Computed values

Task: estimate the PET-OMat-S (machine-learned potential) result for In5P3As2 (space group Imm2, no. 44) (remark: without LO-TO splitting).
Answer: highest Γ-point phonon frequency 313 1/cm

Task: estimate the GGA-PBE result for N incorporated on the O sublattice (N_O) (site 3 of 4) in MgZnW2O8 (space group P2, no. 3) (1/16 substitution).
Answer: total magnetization of the cell 0.999 Bohr magnetons and maximum site-projected spin moment 0.460 Bohr magnetons

Task: estimate the GGA-PBEsol result for a 2D sheet of FeCl3 (space group P312, no. 149) (2 layers thick).
Answer: maximum site-projected spin moment 3.901 Bohr magnetons

Task: estimate the PBE+D3(BJ) result for a neutral Ti monovacancy (V_Ti) in alpha-TiCl3 (supercell of 32 atoms) (remark: doubtful).
Answer: mean density of states in a window of roughly ±0.4 eV centred on EF 0.497 states/eV per atom and spin polarisation near the Fermi level 72.60 %

Q: What does HSE give for the (110) facet of CuAlTe2 (space group I-42d, no. 122) (10.8 Å slab)?
A: The IP is 5.67 eV.

Task: estimate the GGA-PBE result for the (110) facet of CsRbSnBr6 (space group F-43m, no. 216) (11.8 Å slab).
Answer: electron affinity χ 5.08 eV

Task: estimate the DFT-LDA result for a sheet of orthorhombic PdS2 (space group Pbca) (2 layers).
Answer: IP 5.49 eV

Q: What does GGA-PBE give for the (11-20) surface of SnGe5 (space group P3m1) (4.2 Å film, hydrogen-capped)?
A: The distance between the slab's top and bottom atomic planes, not counting H is 2.203 angstrom and the smallest separation between two non-hydrogen atoms is 2.459 angstrom.

Task: estimate the PBE+D3(BJ) result for NbW3S4Te4 (space group R3m, no. 160) (remark: doubtful).
Answer: mean density of states in a window of roughly ±0.4 eV centred on EF 0.282 states/eV per atom

Q: What does DFT-LDA give for the (10-10) facet of C14 HfAl2 (13.5 Å slab)?
A: The E_vac − EF is 4.09 eV.

Q: What does HSE06@PBE give for beta-InSe?
A: The theoretical electronic band gap is 0.94 eV.
Experimentally, it has a band gap of 1.27 eV (300 K, optical absorption).

Task: estimate the r²SCAN result for Mg2Cd2ZnHg3Te8 (space group Cm, no. 8).
Answer: hole effective mass (harmonic mean over directions) 0.195 m0 and mixing energy relative to MgCdHg2Te4 and MgCdZn2Te4 in the Pmm2 structure 1.318 meV atom⁻¹